DFT results

Task: estimate the PET-OMat-S (machine-learned potential) result for KSbN2O8 (R-3, #148).
Answer: bulk modulus B 42 GPa

Q: What does DFT (PBE) give for HfCr4C5 (R-3m) (remark: doubtful)?
A: The average DOS within approximately ±0.2 eV of the Fermi level is 0.496 states/eV per atom.

Experimentally, PtGe (Pnma) has a = 5.732, b = 3.701, c = 6.088 Å (diffraction, on the paper's own axes).
Q: What does DFT (r2SCAN) give for MnP-type PtGe (Pnma, #62) (+1.6% biaxial strain parallel to (001))?
A: The unit-cell parameter a is 5.869 Å, the cell parameter along the b axis is 3.777 Å, the c-axis length is 6.016 Å, the crystallographic density Dx is 13.33 g cm⁻³, the ⟨dNN⟩ is 2.490 Å and the distance from germanium to the closest atom in its first coordination shell is 2.490 Å.

Q: What does DFT (PBE) give for PbZrSr2O6 (Fm-3m, #225) (remark: doubtful: it includes the strain energy of another functional's geometry)?
A: The E_f is -2.42 eV/atom.

Q: What does DFT (PBEsol) give for Tl3ClBr2 (P-6m2, #187)?
A: The atomic volume is 33.8 A^3/atom.

Q: What does hybrid DFT (HSE06) give for an isolated sheet of ZrHfSe4 (ε = +3% along the shortest lattice translation, zero transverse strain)?
A: The conduction band minimum below the vacuum level is 4.86 eV.

Q: What does DFT (PBEsol) give for GeSi3C3Sn (P3m1, #156) (+1.5% biaxial strain parallel to (10-10))?
A: The c-axis length is 11.68 Å, the crystallographic density Dx is 4.543 g cm⁻³, the ⟨dNN⟩ is 1.997 Å, the distance from germanium to the closest atom in its first coordination shell is 2.300 Å, the maximum first-shell bond length around germanium is 2.420 Å and the strain perpendicular to the (10-10) plane is -0.979 %.

Experiment gives SbBiSe2Te (alloy, R-3m) a bulk modulus of 46.5 GPa (high-pressure X-ray diffraction).
Task: estimate the r2SCAN+D3(BJ) result for SbBiSe2Te (R3m, #160).
Answer: bulk modulus B 33 GPa

Task: estimate the GLLB-SC result for HfSi2O6 (C222, #21).
Answer: conduction-band effective mass 0.61 m₀

Q: What does DFT (PBEsol) give for SnTiPb2O6 (I4mm, #107)?
A: The atomic volume is 12.9 A^3/atom.

Task: estimate the HSE06@PBE result for zinc-blende HfC (F-43m) (at 4 GPa) (remark: doubtful: the step to a band edge, which was taken from another method's bands, may not hold here).
Answer: calculated minimum direct band gap 0.839 eV

Q: What does PBE+D3(BJ) give for Sn5CdO6 (Pmm2)?
A: The maximum first-shell bond length around cadmium is 2.361 Å.

In the lab, SnSe (Fm-3m) shows a volume of 27.27 Å³/atom (diffraction).
Q: What does DFT-LDA give for beta-SnSe (Cmcm, #63)?
A: The atomic volume is 25.5 A^3/atom.

As measured, unstrained BN (hexagonal, AA' stacking, P63/mmc) has a highest zone-centre phonon of 1366 cm⁻¹ (Raman spectroscopy).
Task: estimate the GFN1-xTB (tight binding) result for BN (P-6m2, #187) (+2% biaxial strain parallel to (0001)) (remark: without LO-TO splitting).
Answer: ω_max(Γ) 1140 1/cm

When unstrained CaMg2Bi2 (P-3m1) is measured, the volume is 29.76 Å³/atom (diffraction).
Task: estimate the r2SCAN+D3(BJ) result for CaMg2Bi2 (P-3m1) (+1.5% uniaxial strain along [0001]).
Answer: atomic volume 29.9 A^3/atom

Task: estimate the DFT (PBE) result for NbLaBa2O6 (C2/m, #12) (ε_biax = -3.6% in the (001) plane, all other strains zero).
Answer: conduction-band effective mass 0.77 m₀